Computed values

[DD-RSH-CAM] AlN [P42/mnm], +1.5% uniaxial strain along [110]: calculated Eg = 5.94 eV; vs experimental value: unstrained AlN (2H, P63mc): band gap 6.2 eV (direct)
[r2SCAN meta-GGA] Ag3AuTeSe [R3]: minimum optical phonon frequency ω_min at the Γ point (imaginary modes negative) = 42.63 cm⁻¹
[PBEsol+SOC] Y3Co2Pd [P4/mmm]: N(E) within ~0.4 eV of EF = 0.651 states/eV per atom, largest local spin magnetic moment μ_spin = 0.880 μB, maximum magnitude of the site-projected orbital moment = 0.057 μB
[r2SCAN meta-GGA] Nb3WMo4 [P4/mmm]: N(E) within ~0.2 eV of EF = 0.520 states/eV per atom
[r2SCAN+D3(BJ)-ATM] ordered SrZr0.5Ti0.5O3 [C2/m], -0.8% biaxial strain in the (001) plane: calculated Eg = 3.12 eV
[HSE06+D3] ScBr2I [C2/m]: volume = 34.7 Å3/atom
[PET-OMat-S (machine-learned potential)] Hf2GeN [P63/mmc]: volume = 15.4 Å3/atom
[WC] ZnO [F-43m]: volume = 11.8 Å3/atom; vs experimental value: ZnO (P63mc): volume 11.90 Å³/atom (298 K, diffraction)